r2SCAN predicts that the cobalt nickel boride Co<sub>15</sub>Ni<sub>8</sub>B<sub>6</sub> in Fm-3m, cubic has a maximum local magnetic moment of 2.24 μB, a saturation magnetization of 1.09 T, an absolute spin polarisation at the Fermi level of 36 % and an energy change from FM to the most stable non-FM ordering of 33 meV per magnetic atom.
r2SCAN gives the copper aluminum fluoride CuAlF<sub>5</sub> in Pmmm, orthorhombic a maximum local magnetic moment of 0.75 μB, a saturation magnetization of 0.00 T and an energy change from FM to the most stable non-FM ordering of -82 meV per magnetic atom.
r2SCAN predicts that GdTeO<sub>3</sub>F in P2<sub>1</sub>/m, monoclinic (remark: the magnetic order is undecided) has a maximum local magnetic moment of 6.85 μB, a saturation magnetization of 0.74 T and an energy change from FM to the most stable non-FM ordering of 0.0 meV per magnetic atom.
PBE gives the lutetium copper beryllium oxide Lu<sub>2</sub>CuBeO<sub>5</sub> in P4/nmm, tetragonal a maximum local magnetic moment of 0.52 μB, a saturation magnetization of 0.00 T and an energy change from FM to the most stable non-FM ordering of -17 meV per magnetic atom.
r2SCAN gives Y3Np2Au2In4 in Pbam (remark: the magnetic order is undecided) a maximum local magnetic moment of 3.87 μB, a saturation magnetization of 0.38 T and an absolute spin polarisation at the Fermi level of 0.0 %.
r2SCAN predicts that the manganese titanium nitride MnTiN<sub>2</sub> in P2/c, monoclinic has a maximum local magnetic moment of 3.91 μB, a saturation magnetization of 0.00 T, an absolute spin polarisation at the Fermi level of 0.0 % and an energy change from FM to the most stable non-FM ordering of -69 meV per magnetic atom.
HSE06 gives CuTiF6 in P4/mmm a maximum local magnetic moment of 0.81 μB and a saturation magnetization of 0.00 T.
r2SCAN+U gives the sodium lithium manganese oxide NaLiMn<sub>2</sub>O<sub>5</sub> in P-1, triclinic (remark: the magnetic order is undecided) a maximum local magnetic moment of 2.59 μB, a saturation magnetization of 0.75 T and an energy change from FM to the most stable non-FM ordering of 0.0 meV per magnetic atom.
r2SCAN+U predicts that ramsdellite MnO2 in Pnma has a maximum local magnetic moment of 2.59 μB, a saturation magnetization of 0.00 T and an energy change from FM to the most stable non-FM ordering of -25.4 meV per magnetic atom. When MnO2 (P42/mnm) is measured, the ordered moment is 2.34 μB (for Mn).
r2SCAN+U gives the lithium iron oxide Li<sub>4</sub>FeO<sub>5</sub> in I4/m, tetragonal a maximum local magnetic moment of 2.81 μB, a saturation magnetization of 0.64 T, an absolute spin polarisation at the Fermi level of 81 % and an energy change from FM to the most stable non-FM ordering of 31 meV per magnetic atom.
r2SCAN gives the gadolinium platinum silicide GdPt<sub>2</sub>Si<sub>2</sub> in I4/mmm, tetragonal a maximum local magnetic moment of 7.10 μB, a saturation magnetization of 0.00 T, an absolute spin polarisation at the Fermi level of 0.0 % and an energy change from FM to the most stable non-FM ordering of -10 meV per magnetic atom.
r2SCAN predicts that the lanthanum manganese silver germanide LaMnAgGe<sub>2</sub> in I-4m2, tetragonal has a maximum local magnetic moment of 3.92 μB, a saturation magnetization of 0.47 T, an absolute spin polarisation at the Fermi level of 41 % and an energy change from FM to the most stable non-FM ordering of 57 meV per magnetic atom.
r2SCAN+U predicts that NiCs<sub>4</sub>OF<sub>4</sub> in I4/mmm, tetragonal has a maximum local magnetic moment of 1.68 μB, a saturation magnetization of 0.00 T and an energy change from FM to the most stable non-FM ordering of -76.5 meV per magnetic atom.
PBE gives the beryllium manganese fluoride BeMnF<sub>4</sub> in Cmcm, orthorhombic a maximum local magnetic moment of 4.11 μB, a saturation magnetization of 0.00 T and an energy change from FM to the most stable non-FM ordering of -6 meV per magnetic atom.
r2SCAN+U gives the lutetium chromium fluoride LuCrF<sub>5</sub> in P4/m, tetragonal a maximum local magnetic moment of 2.98 μB, a saturation magnetization of 0.00 T and an energy change from FM to the most stable non-FM ordering of -10 meV per magnetic atom.
r2SCAN gives the calcium copper cobalt oxide CaCu<sub>3</sub>Co<sub>4</sub>O<sub>12</sub> in Im-3, cubic a maximum local magnetic moment of 0.16 μB, a saturation magnetization of 0.07 T, an absolute spin polarisation at the Fermi level of 97 % and an energy change from FM to the most stable non-FM ordering of 8 meV per magnetic atom.
r2SCAN gives YMnNi<sub>4</sub> intermetallic in Cmmm, orthorhombic a maximum local magnetic moment of 3.50 μB, a saturation magnetization of 0.67 T, an absolute spin polarisation at the Fermi level of 41 % and an energy change from FM to the most stable non-FM ordering of 86 meV per magnetic atom.
r2SCAN+U gives Fe<sub>2</sub>S<sub>2</sub>O<sub>8</sub>F<sub>3</sub> in P-1, triclinic a maximum local magnetic moment of 4.04 μB, a saturation magnetization of 0.00 T and an energy change from FM to the most stable non-FM ordering of -52.3 meV per magnetic atom.
r2SCAN predicts that GdAg<sub>6</sub>In intermetallic in Fm-3m, cubic has a maximum local magnetic moment of 7.18 μB, a saturation magnetization of 0.00 T, an absolute spin polarisation at the Fermi level of 0.0 % and an energy change from FM to the most stable non-FM ordering of -9 meV per magnetic atom.
PBE gives the cesium barium europium iodide Cs<sub>2</sub>BaEuI<sub>6</sub> in R3, rhombohedral a maximum local magnetic moment of 6.92 μB, a saturation magnetization of 0.15 T and an energy change from FM to the most stable non-FM ordering of 0.0 meV per magnetic atom.
r2SCAN predicts that GdRu6As4 in P-6m2 has a maximum local magnetic moment of 7.03 μB, a saturation magnetization of 0.48 T, an absolute spin polarisation at the Fermi level of 1 % and an energy change from FM to the most stable non-FM ordering of 0.0 meV per magnetic atom.
r2SCAN gives the nickel technetium oxide NiTc<sub>2</sub>O<sub>8</sub> in P-3, trigonal (remark: the magnetic order is undecided) a maximum local magnetic moment of 1.62 μB, a saturation magnetization of 0.14 T and an energy change from FM to the most stable non-FM ordering of 0.0 meV per magnetic atom.
r2SCAN+U predicts that the radium chromium fluoride RaCrF<sub>4</sub> in I4/mcm, tetragonal (remark: the magnetic order is undecided) has a maximum local magnetic moment of 3.03 μB, a saturation magnetization of 0.00 T and an energy change from FM to the most stable non-FM ordering of 0.0 meV per magnetic atom.
r2SCAN predicts that Li<sub>5</sub>GdAg<sub>4</sub> intermetallic in C2/m, monoclinic has a maximum local magnetic moment of 7.17 μB, a saturation magnetization of 0.00 T, an absolute spin polarisation at the Fermi level of 0.0 % and an energy change from FM to the most stable non-FM ordering of -18 meV per magnetic atom.
r2SCAN+U predicts that the strontium manganese oxide Sr<sub>3</sub>MnO<sub>4</sub> in Fmmm, orthorhombic has a maximum local magnetic moment of 3.81 μB, a saturation magnetization of 0.00 T and an energy change from FM to the most stable non-FM ordering of -86 meV per magnetic atom.
r2SCAN+U+rVV10 predicts that the vanadium bromide VBr<sub>4</sub> in P-43m, cubic has a maximum local magnetic moment of 1.00 μB, a saturation magnetization of 0.00 T and an energy change from FM to the most stable non-FM ordering of -2 meV per magnetic atom.
r2SCAN+U predicts that the sodium lithium molybdenum fluoride NaLi<sub>2</sub>MoF<sub>6</sub> in R3, rhombohedral (remark: the magnetic order is undecided) has a maximum local magnetic moment of 1.74 μB, a saturation magnetization of 0.30 T and an energy change from FM to the most stable non-FM ordering of 0.0 meV per magnetic atom.
r2SCAN+rVV10 gives Na2FeSe2 in Ibam a maximum local magnetic moment of 3.32 μB, a saturation magnetization of 0.00 T and an energy change from FM to the most stable non-FM ordering of -13 meV per magnetic atom.
r2SCAN+U gives 4H-MnBaO<sub>3</sub> a maximum local magnetic moment of 2.56 μB, a saturation magnetization of 0.00 T and an energy change from FM to the most stable non-FM ordering of -56 meV per magnetic atom. Measurements on MnBaO3 (P63cm) find an ordered moment of 1.31 μB (for Mn, at 1.7 K, by neutron diffraction, on a powder).
PBE gives La<sub>5</sub>Sn<sub>3</sub> intermetallic in P6<sub>3</sub>/mcm, hexagonal a maximum local magnetic moment of 0.04 μB, a saturation magnetization of 0.02 T and an absolute spin polarisation at the Fermi level of 17 %.
r2SCAN+U+rVV10 gives MnBr2 in Ibam a maximum local magnetic moment of 4.43 μB, a saturation magnetization of 0.00 T and an energy change from FM to the most stable non-FM ordering of -44.5 meV per magnetic atom. Measurements on MnBr2 (CdI2 type, P-3m1) find an ordered moment of 5 μB (for Mn).
PBE predicts that CrIr<sub>3</sub> intermetallic in Pm-3m, cubic has a maximum local magnetic moment of 1.72 μB, a saturation magnetization of 0.25 T, an absolute spin polarisation at the Fermi level of 46 % and an energy change from FM to the most stable non-FM ordering of 84 meV per magnetic atom.